DFT results

r2SCAN+D3(BJ) gives a sheet of vulcanite CuTe (Pmmn) (2 layers) a mean distance to the nearest neighbour of 2.584 Å, a height between the outermost atoms of 10.86 Å and a mean spacing of the layers of 7.043 Å.
GGA-PBE predicts that a neutral N-on-C antisite in Ti2HfCN2 (P3m1) (24-atom cell, from the pure elements) has a formation energy of -1.7 eV.
PET-OMat-S (machine-learned potential) gives monoclinic Pb₂Si₄C₃Ge₃ (Cm, monoclinic) a shear modulus (Hill average) of 22.71 GPa, a Young's modulus (Hill average) of 58.40 GPa, a highest zone-centre vibration of the computed cell of 835.2 cm⁻¹, a Poisson's ratio (Hill average) of 0.286, a longitudinal speed of sound in a polycrystal of 3.680 km/s and a transverse speed of sound in a polycrystal of 2.014 km/s.
GGA-PBE predicts that a rhombohedral CsRbI₂(112̄0) slab (R3̄m, rhombohedral) (10.8 Å thick) has a surface energy of 0.1 J/m2.
GGA-PBE predicts that orthorhombic Cu₁₂Sn₂SiGe (Fmm2, orthorhombic) has a mean distance from Si to its 12 nearest neighbours of 2.621 Å.
PET-OMat-S (machine-learned potential) gives hexagonal MnTe (P6₃/mmc, hexagonal) (remark: not the ground state) a volume of 23 Å³/atom. In the lab, MnTe (Fm-3m) shows a volume of 26.73 Å³/atom (diffraction).
PBE0@PBE predicts that Hf2GeSiO8 (I-4) has a calculated band gap of 7.3 eV.
GGA-PBEsol gives zinc-blende CuBr a volume of 22 Å³/atom. Measurements on CuBr (F-43m) find a volume of 23.03 Å³/atom (diffraction).
GGA-PBEsol predicts that an alpha-Bi₂Pd(0 1 0) slab (6.4 Å thick) has a mean distance to the nearest neighbour of 2.782 Å, a distance between the film's outermost nuclei of 5.313 Å and a shortest distance between two atoms of 2.764 Å.
r2SCAN meta-GGA gives an orthorhombic NbMnP(0 1 0) slab (Pnma, orthorhombic) (5.4 Å thick) (remark: doubtful: it includes the strain energy of another functional's geometry) a surface energy of 2.2 J/m2.
r2SCAN meta-GGA gives germanium on the indium site (Ge_In) (site 3 of 5) in monoclinic In₅AlN₂Sb₄ (Pm, monoclinic) (dopant: Ge, 10%) a density of states within about 0.4 eV of the Fermi level of 0.175 states/eV per atom.
r2SCAN meta-GGA gives a hexagonal SiSn(0001) slab (P6̄m2, hexagonal) (13.9 Å film with H-terminated surfaces) a calculated smallest direct gap of 0.535 eV.
optB88-vdW gives tantalum on the titanium site (Ta_Ti) (8-fold site) in hexagonal Ti₇Nb₃Si₆ (P6̄2m, hexagonal) (dopant: Ta, 14.3%) a density of states within about 0.4 eV of the Fermi level of 0.829 states/eV per atom.
GGA-PBEsol predicts that monoclinic GaAl₃P₄ (Cc, monoclinic) has a formation energy of -0.5 eV/atom.
r2SCAN+D3(BJ) gives a two-dimensional structure of hexagonal SnSSe (P6₃mc, hexagonal) (3 layers thick) (remark: doubtful) an electron affinity of 6.0 eV.
GGA-PBE predicts that an orthorhombic TiNbGe₄(1 1 0) slab (F222, orthorhombic) (6.6 Å thick) has a work function of 4.3 eV.
HSE03 gives a zinc-blende BSb(1 1 0) slab (5.5 Å thick) a calculated band gap of 0.0 eV.
LAK gives tetragonal MgCrO₄ (I4₁/amd, tetragonal) (remark: doubtful: it includes the strain energy of another functional's geometry) a formation energy of -2.2 eV/atom. Experiment gives MgCrO4 (phase not stated) a formation enthalpy of -2.3 eV/atom.
GGA-PBEsol predicts that a neutral tantalum-site vacancy (V_Ta) in orthorhombic ScTaB₄ (Pmmm, orthorhombic) (supercell of 24 atoms) has a density of states within about 0.4 eV of the Fermi level of 0.200 states/eV per atom.
GGA-PBEsol gives a rhombohedral In₄GaAs₅(112̄0) slab (R3m, rhombohedral) (8.5 Å thick) an electron affinity of 4.0 eV.
r2SCAN+rVV10 gives a two-dimensional structure of 2H-WTe₂ (3 layers thick) a cleavage energy of 0.4 J/m2.
GGA-PBE predicts that InBN2 (P3m1) has a hole mass (harmonic mean over directions) of 0.346 m_e and a highest zone-centre vibration of the computed cell of 1122 cm⁻¹.
DFT-LDA gives the (110) surface of Pd (Fm-3m) (5.6 Å film) a calculated band gap of 0.0 eV. Experimentally, bulk Pd (Fm-3m) has a band gap of 0 eV (a metal, no gap).
r2SCAN meta-GGA gives a monoclinic Cu₂PdSn(0 1 0) slab (P2₁/m, monoclinic) (6.6 Å thick) a mean distance to the nearest neighbour of 2.630 Å, a distance between the film's outermost nuclei of 4.823 Å and a shortest distance between two atoms of 2.562 Å.